Calculated properties

1. scandium indium aluminum nitride ScInAl6N8 in P3m1, neutral missing aluminum atom (site 3 of 6), supercell of 48 atoms: DFT-PBEsol net μ_spin per cell 2.945 μB, maximum local spin moment 0.520 μB
2. Ga2In4P3Sb3 in P1, neutral missing gallium atom (next to 3 P and 1 Sb), supercell of 36 atoms: DFT-r2SCAN average outward relaxation of the first-neighbor shell around the defect -0.509 Å, maximum host-atom displacement Δr_max 2.251 Å
3. hafnium titanium germanide HfTiGe in P-62m, (10-10) surface, thickness t = 18.2 Å: BEEF-vdW near-Fermi-level density of states (DOS, window half-width ≈ 0.2 eV) 0.810 states/eV per atom
4. ZnCd2S2Te in P3m1, indium-on-cadmium substitution (site 4 of 4), with 6.25% indium: DFT-PBEsol (remark: doubtful: the moment doesn't fit the electron count, so bands are partly filled on this k-mesh) net μ_spin per cell 0.556 μB, maximum local spin moment 0.093 μB
5. TcF2Cl2 in Cmmm, neutral missing technetium atom, supercell of 30 atoms: r²SCAN+rVV10 maximum host-atom displacement Δr_max 1.025 Å
6. CrIr intermetallic in Pmma, (100) surface, thickness t = 6.3 Å: DFT-PBEsol γ_surf 2.98 J/m^2
7. barium indium oxide Ba2In2O5 in Pmm2: HSE12s calculated widest DOS gap near the Fermi level EF 1.817 eV, calculated energy of the lowest unoccupied state relative to the highest occupied state 1.817 eV [measured: Ba2In2O5 (Ima2): optical gap = 2.94 eV (at an unstated temperature, by diffuse reflectance spectroscopy, on a polycrystal)]
8. MgZn2Te3 in C2221: DFT-HSE06 lattice constant a 6.268 Å, unit-cell edge length b 18.73 Å, c 6.250 Å, ρ 4.871 g/cm3, nearest-neighbor distance averaged over all atoms 2.687 Å, shortest nearest-neighbor distance 2.666 Å
9. Cs2NaScH6, (110) film, about 9 Å thick, with I for the outermost H: optB88-vdW near-Fermi-level density of states (DOS, window half-width ≈ 0.2 eV) 0.456 states/eV per atom
10. magnesium tin oxide MgSnO2 in Pmm2, ultrathin sheet, 1 ML: rVV10 (remark: doubtful) E_vac − E_VBM 4.80 eV
11. Sn3GeSSe7 in Cm, sheet, 1 layer: rVV10 (remark: doubtful) me* 0.37 m_0
12. CuAl7 intermetallic in P4/mmm: HISS (remark: doubtful) near-Fermi-level density of states (DOS, window half-width ≈ 0.4 eV) 0.278 states/eV per atom
13. SrY2Ni4Ga2 intermetallic in C2/m, (110) surface, thickness t = 7.6 Å: DFT-HSE06 (remark: doubtful: it includes the strain energy of another functional's geometry) γ_surf 1.39 J/m^2
14. In4PAs2Sb in I-42m: DFT-r2SCAN cell volume per atom 29.3 Å³/atom
15. gallium indium arsenide GaInAs2 in Pmc2_1: sX-LDA calculated band gap 0.40 eV [measured: Ga0.5In0.5As (alloy): band gap = 0.8 eV (polycrystal, 100 K, direct, n = 5e16 to 2.5e18 cm-3, photoconductivity)]
16. zirconium titanium antimonide ZrTi6Sb6 in P6/mmm: PET-MAD-S 1.6 (machine-learned potential) lowest zone-center optical phonon frequency (negative if imaginary) 64.53 cm^-1
17. Ni3CuAl6 in P3m1, Au substituting for Cu, 1 in 4: rev-vdW-DF2 near-Fermi-level density of states (DOS, window half-width ≈ 0.4 eV) 0.230 states/eV per atom
18. 1T-PdSe2 in P-3m1, ultrathin sheet, 1 ML: BEEF-vdW (remark: doubtful: it includes the strain energy of another functional's geometry) formation energy from the elements -0.13 eV atom⁻¹
19. cadmium mercury zinc telluride CdHgZn6Te8 in Cm: Stillinger-Weber (force field) cell volume per atom 29.7 Å³/atom
20. Pb4Sn2S3Te3 in P3m1, neutral Sn interstitial, 48-atom cell, from the pure elements: DFT-PBEsol (remark: doubtful) ΔEf 1.99 eV
21. Hf2PdCu in P4/mmm, (110) surface, 4.6 Å film: HISS calculated band gap 0.00 eV
22. barium strontium manganese oxide BaSrMn2O5 in P4/mmm, zinc-on-manganese substitution, 1 in every 8 substituted: DFT-r2SCAN (remark: not the ground state) energy of substitution 1.31 eV
23. Sc4AuAg2In intermetallic in R-3m, neutral gold on the scandium site (14-fold site), supercell of 32 atoms: mBEEF near-Fermi-level density of states (DOS, window half-width ≈ 0.4 eV) 0.637 states/eV per atom
24. MoCo5 intermetallic in P-62m, (10-10) surface, thickness t = 3.8 Å: DFT (LDA) total magnetic moment per atom 1.04 μB/atom
25. zinc nitride Zn3N2 in Ia-3: HISS calculated widest DOS gap near the Fermi level EF 1.703 eV, calculated energy of the lowest unoccupied state relative to the highest occupied state 1.703 eV [measured: Zn3N2 (anti-bixbyite, Ia-3): optical gap = 1.49 eV (direct; sputtered polycrystalline film with about 5 at.% oxygen, Tauc plot)]
26. Hf5BN4 in I4/m, C substituting for N, 1 in 12: DFT-PBEsol near-Fermi-level density of states (DOS, window half-width ≈ 0.4 eV) 0.235 states/eV per atom
27. ZrNb7Ni intermetallic in Imm2: r²SCAN+rVV10 (remark: doubtful: it includes the strain energy of another functional's geometry) mixing energy relative to Zr8Ni and Nb8Ni in the I4/mmm structure 33.85 meV/atom
28. Ni2ZnSn2Pb2 in Cm: PBEsol+DMFT maximum long-time d-shell magnetic moment in the paramagnetic phase 0.042 μB, largest instantaneous d-shell magnetic moment 0.944 μB, mass enhancement m*/m 1.122
29. yttrium vanadium oxide YVO4 in I4_1/amd, tin-on-vanadium substitution, 1 in every 6 substituted: OFR2 net μ_spin per cell 1 μB, maximum local spin moment 0.119 μB
30. manganese iron silicide MnFeSi in P3m1, neutral silicon on the manganese site (14-fold site), 36-atom cell, μi = μi(pure element): DFT-PBEsol (remark: not the ground state) ΔEf -0.65 eV
31. Cr3Si-type PtTi3, yttrium-on-platinum substitution, with 25% yttrium: DFT-r2SCAN lattice constant a 5.130 Å, mean dopant-site bond length (CN = 12) 3.002 Å, ΔV/V (per-atom volumes) 6.407 %
32. magnesium cadmium mercury selenide Mg2CdHgSe4 in P3m1, indium-on-cadmium substitution, 1 in every 4 substituted: DFT-HSE06 calculated widest DOS gap near the Fermi level EF 1.109 eV, calculated energy of the lowest unoccupied state relative to the highest occupied state 0.000 eV